{"compound": "VN", "space_group": "P63/mmc", "method": "GGA-PBEsol", "D_calc [g/cm3]": 6.501, "average distance from each atom to its closest neighbor [Å]": 2.032, "cell parameter a [Å]": 2.741, "c-axis length [Å]": 5.099, "shortest V–X distance (X any atom) [Å]": 2.032, "measured": "VN (cubic, Fm-3m): density = 6.08 g/cm³ (theoretical (X-ray) density)"}
{"compound": "Ge2Sc2Te5", "space_group": "P-3m1", "system": "[0001] axis strained uniaxially by +1.5%", "method": "GLLB-SC", "calculated band-gap energy [eV]": 1.15}
{"compound": "Hf3InN4", "space_group": "Pm-3m", "method": "PET-OMAD-S (machine-learned potential)", "enthalpy of formation [eV/atom]": -1.29}
{"compound": "Hf2P3I3", "space_group": "Pm", "system": "(001) in-plane biaxial strain of -2%", "method": "PBE+D3(BJ)", "maximum first-shell bond length around phosphorus [Å]": 2.208, "strain perpendicular to the (001) plane [%]": 1.195}
{"compound": "Ba2SrHf3O9", "space_group": "P4/mmm", "method": "SevenNet-l3i5 (machine-learned potential)", "wavenumber of the lowest-lying optical phonon at the Brillouin zone centre (negative if imaginary) [1/cm]": 33.39}
{"compound": "V2NbTa2C5", "space_group": "Immm", "system": "[010] axis strained uniaxially by +2.4%", "method": "GGA-PBE", "maximum first-shell bond length around vanadium [Å]": 2.245, "strain averaged over the two transverse directions [%]": -0.353}
{"compound": "InS", "space_group": "P63/mmc", "system": "at the lattice parameters of InSe", "method": "PET-OMAD-S+D3(BJ) (machine-learned potential)", "shear modulus (VRH average) [GPa]": 12.44, "Young's modulus (Voigt–Reuss–Hill average) [GPa]": 28.74, "C11 [GPa]": 59.67, "C12 [GPa]": 15.70, "C13 [GPa]": 2.79, "C33 [GPa]": 9.88}
{"compound": "Ba2ZrTiO6", "space_group": "P4/mmm", "system": "+2% uniaxial strain along [001]", "method": "r²SCAN", "E_strain [meV per atom]": 4.414, "uniaxial stress σ (positive in tension) [GPa]": 4.968}
{"compound": "YIn2AlO6", "space_group": "R3", "method": "r²SCAN", "directionally averaged hole effective mass (harmonic mean) [m0]": 2.027}
{"compound": "Al3PAs2", "space_group": "P3m1", "system": "at the lattice parameters of Ga3PAs2", "method": "B3LYP", "calculated min. direct gap [eV]": 3.270}
{"compound": "fcc Pd", "method": "vdW-DF", "DOS at the Fermi level [states/eV per atom]": 2.817, "average electron speed at the Fermi level [10⁵ m/s]": 2.295, "C11 [GPa]": 147.6, "C12 [GPa]": 120.6, "C44 [GPa]": 46.35, "measured": "C11 = 227.1 GPa (single crystal, 300 K), C12 = 176.04 GPa (single crystal, 300 K), C44 = 71.37 GPa (single crystal, 293 K, ultrasonic)"}
{"compound": "LuTl3", "space_group": "Pm-3m", "method": "GGA-PBE", "bulk elastic modulus [GPa]": 45}
{"compound": "ScGaO3", "space_group": "R3c", "method": "GGA-PBEsol", "D_calc [g/cm3]": 5.109, "average distance from each atom to its closest neighbor [Å]": 1.959, "cell parameter a [Å]": 5.165, "c-axis length [Å]": 13.73, "average distance from the Ga site to its 6 nearest neighbors [Å]": 2.020}
{"compound": "Li4Rh2HgSi", "space_group": "R3m", "method": "DFT-LDA", "volume per atom [Å3/atom]": 13.0}
{"compound": "hexagonal InGaO3", "space_group": "P63/mmc", "system": "at 3 GPa", "method": "GGA-PBEsol", "volume per atom [Å3/atom]": 11.4, "measured": "InGaO3 (P63/mmc) at ambient pressure: volume = 11.42 Å³/atom (diffraction)"}
{"compound": "VTa2NbN4", "space_group": "P3m1", "system": "on the lattice of ZrTa2NbN4", "method": "GGA-PBE", "average distance from each atom to its closest neighbor [Å]": 2.002, "average distance from the V site to its 4 nearest neighbors [Å]": 1.982}
{"compound": "4H-Ag", "space_group": "P63/mmc", "system": "started as P63/mmc", "method": "GGA-PBE", "remark": "doubtful", "average electron speed at the Fermi level [10⁵ m/s]": 13.53}
{"compound": "CsAsO2", "space_group": "P63/mmc", "method": "GGA-PBEsol", "volume per atom [Å3/atom]": 16.4}
{"compound": "cubic NbC", "system": "(001) biaxial strain, ε∥ = +2.25%, ε⊥ = 0", "method": "PET-OMat-S (machine-learned potential)", "wavenumber of the lowest-lying optical phonon at the Brillouin zone centre (negative if imaginary) [1/cm]": 415.8}
{"compound": "TaNbCo4", "space_group": "P-6m2", "system": "spins ferromagnetic", "method": "revPBE", "remark": "doubtful: it includes the strain energy of another functional's geometry", "enthalpy of formation [eV/atom]": -0.12}
{"compound": "Hg5SeTe4", "space_group": "Cm", "method": "GGA-PBEsol", "cell parameter a [Å]": 15.11, "b-axis length [Å]": 4.566, "c-axis length [Å]": 11.15, "D_calc [g/cm3]": 7.913, "average distance from each atom to its closest neighbor [Å]": 2.758, "angle between the a and c axes of the conventional cell [deg]": 119.7}
{"compound": "ZrRuN2", "space_group": "R-3m", "method": "GW (G0W0@PBE)", "calculated min. direct gap [eV]": 1.254}
{"compound": "HgZn4S5", "space_group": "R3m", "method": "GGA-PBE", "directionally averaged hole effective mass (harmonic mean) [m0]": 0.467}
{"compound": "La2FeAlO6", "space_group": "R-3", "system": "+1.6% biaxial strain in the (0001) plane", "method": "GGA-PBEsol", "remark": "doubtful: the cells may be in different spin or electronic states, so their differences needn't come from the stated change", "DOS near EF (about ±0.2 eV) [states/eV per atom]": 0.780, "spin polarization near the Fermi level [%]": -28.86, "maximum atom-resolved spin moment [μB]": 2.490, "E_strain [meV per atom]": 33.28, "⟨σ∥⟩ (tension positive) [GPa]": 1.697}